First-principles data

Formula  Space group  System  Functional  Volume [Å³/atom]  lab value
AuAgBa₄O₄F₂  No. 12  -  r²SCAN  22.5  -
MnWTi  No. 107  -  PET-OMat-S (machine-learned potential)  14.2  -
Ba₂H₂O₂BrCl  No. 156  superlattice with a 2 + 2 repeat  optPBE-vdW  23.2  -
Al₅Mo  No. 182  -  mBEEF  15.0  volume = 15.43 Å³/atom (diffraction)
Sn₃InAlSr₂  No. 12  superlattice with a 2 + 2 repeat  SevenNet-l3i5 (machine-learned potential)  29.6  -
ordered Mg₀.₅Zn₀.₅O  No. 156  superlattice with a 3 + 3 repeat  r²SCAN  11.8  -
CsCN  R3m  -  PBEsol+D3  23.4  -
ordered Cu₂GeTe₀.₅S₀.₅Se₂  No. 8  superlattice with a 1 + 1 repeat  r²SCAN  21.8  -
MoNi3  Pm-3m  -  PBEsol  11.6  MoNi3 (Pmmn): volume = 11.90 Å³/atom (diffraction)
ordered Hg₀.₅Zn₀.₂₅Cd₀.₂₅S  No. 8  superlattice with a 1 + 1 repeat  Stillinger-Weber (force field)  23.6  -
ZrRhPdAg  Pmmm  -  PBEsol  15.9  -
Ni₂Rh₄Sc₂BC  No. 123  superlattice with a 1 + 1 repeat  PBEsol  12.7  -
Ga₂AlIr₂La₂  No. 8  -  r²SCAN  20.8  -
delafossite cuprous aluminate  No. 166  -  r²SCAN  9.9  volume = 10.04 Å³/atom (diffraction)
HfTi₂CrN₄  No. 8  -  PBEsol  9.6  -
ordered Sc₂ZnSe₀.₅S₀.₅  No. 12  superlattice with a 2 + 2 repeat  PET-MAD-S 1.6 (machine-learned potential)  19.3  -
ordered TiNiSi₀.₅Ge₀.₅  No. 26  superlattice with a 4 + 4 repeat  HSE06  13.2  -
WMoP2Br2  P3m1  -  r2SCAN+D3(BJ)  19.1  -
GaPdCoSr  No. 11  superlattice with a 2 + 2 repeat  PBEsol  20.3  -
Mg3Cd3Se2Te4  Cm  -  PBEsol  31.1  -
Ta4MoWFe2  P4/mmm  1 + 1 superlattice  LDA  14.8  -
cesium tetrachloroaurate(III) (CsAuCl₄)  No. 15  -  HSE06  34.9  -
2H-germanium carbide  -  -  MACE-MPA-0 (machine-learned potential)  12.4  -
D023 TiAl3  I4/mmm  -  EAM (force field)  17.0  -